First-principles data

Na2O (Fm-3m), (111) surface, 9.6 Å film by HSE06@PBE => EA 1.35 eV
tetragonal perovskite PbTiO3, P on the O site (P_{O}) (next to 2 Ti), under +2% of biaxial strain in the (001) plane, 4.17% P by PBEsol => lattice parameter a 3.952 Å, c-axis length 4.215 Å, average distance from the impurity site to the 2 nearest atoms 2.323 Å, relative change in volume per atom 4.558 %
β-Si3N4, (0001) surface plane, 5.8 Å film by LDA (remark: doubtful: it includes the strain energy of another functional's geometry) => surface energy γ 3.02 J/m^2 [lab value: Si3N4 (phase not stated): mean surface energy = 1.8 J/m² (clean powder)]
MnP-type WP (Pnma), (001) surface, 6.3 Å film by PBE => calculated E_gap 0.00 eV [lab value: bulk WP (Pnma): band gap = 0 eV (a metal, no gap)]
Re3Co (P6_3/mmc), (10-10) surface plane, 13.8 Å film by PBE (remark: doubtful: it includes the strain energy of another functional's geometry) => surface energy γ 3.15 J/m^2
Hf2SSe3 (P3m1), neutral S on the Se site (S_{Se}) (site 3 of 3), 24-atom cell by PBE0@PBE => calculated maximum gap around the Fermi energy 1.856 eV, calculated occupied-unoccupied gap 1.856 eV [lab value: undoped Hf2SSe3 (alloy, P-3m1): band gap = 1.35 eV (300 K, optical absorption edge)]
YInZn2Si2N6 (P1) by r²SCAN (remark: doubtful) => harmonic average of the effective mass of holes over crystal directions 1.425 m0
CdSnCl4 (C2/m) by rev-vdW-DF2 => cell volume per atom 27.1 A^3/atom
HfZrS4 (P2/m), ultrathin sheet, 1 layer by PBE+D3(BJ) => mean nearest-neighbour (NN) spacing 2.548 Å, thickness d from the bottommost to the topmost atom 2.918 Å, lattice parameter a 3.632 Å, lattice parameter b 6.286 Å
NaLiS2 (C2/m), (010) surface, 9.2 Å film by PBEsol => mean nearest-neighbour (NN) spacing 2.382 Å, film thickness (nucleus to nucleus) 7.066 Å, shortest nearest-neighbor distance 2.125 Å
CsKPtCl3Br3 (R3m), (11-20) surface plane, 7.5 Å film by PBEsol => EA 4.74 eV
Ga4Al3As7 (R3m), Sn on the Al site (Sn_{Al}) (site 2 of 3), 1 in 9 by r²SCAN (remark: doubtful) => net spin magnetization integrated over the cell 0.375 μB, largest atomic spin magnetic moment 0.056 μB
TiNbAlC (P-6m2), Cd substituting for Al (next to 6 Al and 6 Nb), 1 in 8 by PBEsol => DOS near E_F (about ±0.4 eV) 0.354 states/eV per atom
Li3InGa (R3m) by RPBE (remark: without LO-TO splitting) => ω_max(Γ) 360 1/cm
CsCl-type AlRu, (110) surface plane, 8.5 Å film by PBE => DOS near E_F (about ±0.2 eV) 0.874 states/eV per atom
Ti4Ni3PtSi4 (P-43m) by PBE => S-wave velocity of the polycrystalline material 3.697 km s⁻¹, Debye temperature from elastic constants 495.4 K
IrRhCu6 (P-6m2) by PBEsol => lattice parameter a 5.166 Å, c-axis length 4.181 Å
zinc-blende GaP, neutral Ga vacancy (V_{Ga}), 32-atom cell, Ga-rich by r²SCAN => formation energy 4.80 eV
PtS2 (P-3m1), sheet, 1 layer by MS2 => conduction-band effective mass 0.41 m0
MgZn3O4 (Cm), (010) surface plane, 8.1 Å film by r²SCAN => calculated minimum direct band gap 2.191 eV [lab value: Mg0.25Zn0.75O (alloy, wurtzite, P63mc): band gap = 3.8 eV (film, 300 K, optical absorption)]
D022 VNi3 by PBEsol => formation enthalpy -0.27 eV atom⁻¹
Ge3Si3N8 (Pm) by LDA => lattice parameter a 7.772 Å, lattice parameter b 2.977 Å, c-axis length 7.797 Å
Cd2SeTe (P3m1), (11-20) surface, 9.1 Å film by WC (remark: doubtful: it includes the strain energy of another functional's geometry) => surface energy γ 0.23 J/m^2
InScZnO4 (R3m), (11-20) surface plane, 3.4 Å film by PBEsol => mean nearest-neighbour (NN) spacing 1.960 Å, film thickness (nucleus to nucleus) 2.580 Å, shortest nearest-neighbor distance 1.891 Å